gurimite (Ba3V2O8) | HSE | calculated band gap: 5.47 eV; vs experimental value: band gap = 3.57 eV (powder, UV-vis diffuse reflectance)
Sc5PSe4 [I4/m], (100) surface, 12.8 Å film | HSE | calculated band gap: 0.00 eV
Fr2KAlCl6 [Fm-3m] | HSE | calculated band gap: 5.99 eV
FePt2Zn [P4/mmm], (110) surface, 5.9 Å film | PBEsol+DMFT | calculated band gap: 0.00 eV
Ni7GaP2 [I4/mmm] | GGA-PBEsol | calculated band gap: 0.00 eV
Sn2MnTe4 [C2/m], (100) surface, 20.3 Å film | GGA-PBEsol | calculated band gap: 0.00 eV
Cs2VOF5 [I4mm], (100) surface plane, 9.3 Å thick | optPBE-vdW | calculated band gap: 2.56 eV
BaSrIrAl [Cm] | optB86b-vdW | calculated band gap: 0.00 eV
monoclinic ScOF [P21/c] | r²SCAN | calculated band gap: 5.02 eV
KNaCu2Te2 [P-3m1], (11-20) surface, 6.6 Å film | HSE | calculated band gap: 2.43 eV
ordered BiSbSe0.5Te2.5 [Imm2] | r2SCAN+rVV10 | calculated band gap: 0.00 eV
YBiNb2O8 [I-4] | HSE | calculated band gap: 4.31 eV
Fe7Ir [I4/mmm], (100) surface plane, 6.0 Å thick | PBEsol+DMFT | calculated band gap: 0.00 eV
Pd6InSb [I4/mmm] | r²SCAN | calculated band gap: 0.00 eV
TiTa2Ru4Al [P4/mmm], (110) surface plane, 6.6 Å thick | HSEsol | calculated band gap: 0.00 eV
Hf3TaS2Te3Se3 [Pm] | r2SCAN+D3(BJ) | calculated band gap: 0.00 eV